{"formula": "wurtzite magnesium selenide", "sg": "P6_3mc, #186", "experimental value": "MgSe (zinc blende, F-43m): band gap 4.05 eV (300 K)", "xc": "HSE06 hybrid DFT", "calculated smallest direct band-gap energy E_g,dir [eV]": 3.66, "calculated band gap in the presence of spin-orbit coupling [eV]": 3.54}
{"formula": "CuGaSiTe4", "sg": "I-4, #82", "xc": "HSE06 hybrid DFT", "calculated smallest direct band-gap energy E_g,dir [eV]": 0.92}
{"formula": "MgSi4C4O", "sg": "R3m, #160", "xc": "HSEsol", "calculated smallest direct band-gap energy E_g,dir [eV]": 4.16, "calculated density [g/cc]": 3.30, "signed distance to the hull of all other phases (positive above) [meV/atom]": 46}
{"formula": "BiCuSI2", "sg": "P3m1", "xc": "r²SCAN+rVV10", "calculated smallest direct band-gap energy E_g,dir [eV]": 0.44}
{"formula": "YTa3N6", "sg": "P2_1/m, #11", "xc": "HSE06 hybrid DFT", "calculated smallest direct band-gap energy E_g,dir [eV]": 0.97}
{"formula": "RbBaBiTeO6", "sg": "F-43m, #216", "xc": "HSE06 hybrid DFT", "calculated smallest direct band-gap energy E_g,dir [eV]": 3.89}
{"formula": "lithium thiogallate (LiGaS2)", "sg": "I-42d, #122", "experimental value": "LiGaS2 (Pna21): band gap 4.15 eV, optical gap 4.02 eV (at 80 K, from a Tauc plot of absorption, on a single crystal)", "xc": "HSE06 hybrid DFT", "calculated smallest direct band-gap energy E_g,dir [eV]": 4.27, "calculated band gap in the presence of spin-orbit coupling [eV]": 4.26}
{"formula": "Cs2AgNbTe4", "sg": "Fddd, #70", "xc": "HSE06 hybrid DFT", "calculated smallest direct band-gap energy E_g,dir [eV]": 2.08}
{"formula": "RbGa2Ge", "sg": "I4/mmm, #139", "xc": "r²SCAN+rVV10", "calculated smallest direct band-gap energy E_g,dir [eV]": 0.69}
{"formula": "AgMgBeAlTe4", "sg": "Pc, #7", "xc": "HSE06 hybrid DFT", "calculated smallest direct band-gap energy E_g,dir [eV]": 2.90}
{"formula": "WP6O9", "sg": "P6_3/mmc, #194", "xc": "HSE06 hybrid DFT", "calculated smallest direct band-gap energy E_g,dir [eV]": 2.93, "calculated band gap in the presence of spin-orbit coupling [eV]": 2.90}
{"formula": "TlTaF8", "sg": "Fmm2, #42", "xc": "HSE06 hybrid DFT", "calculated smallest direct band-gap energy E_g,dir [eV]": 5.73, "calculated band gap in the presence of spin-orbit coupling [eV]": 5.45}
{"formula": "ThSn2O4", "sg": "I4/mmm, #139", "xc": "r2SCAN meta-GGA", "calculated smallest direct band-gap energy E_g,dir [eV]": 1.85}
{"formula": "K3BiO", "sg": "Cm", "xc": "HSE06 hybrid DFT", "calculated smallest direct band-gap energy E_g,dir [eV]": 1.25}
{"formula": "osmium ditelluride (OsTe2)", "sg": "Pa-3, #205", "xc": "r²SCANh", "calculated smallest direct band-gap energy E_g,dir [eV]": 0.66, "calculated density [g/cc]": 11.19, "signed distance to the hull of all other phases (positive above) [meV/atom]": 12}
{"formula": "Al7Sb2Te8", "sg": "P1, #1", "xc": "HSE06 hybrid DFT", "calculated smallest direct band-gap energy E_g,dir [eV]": 2.05, "calculated band gap in the presence of spin-orbit coupling [eV]": 1.77}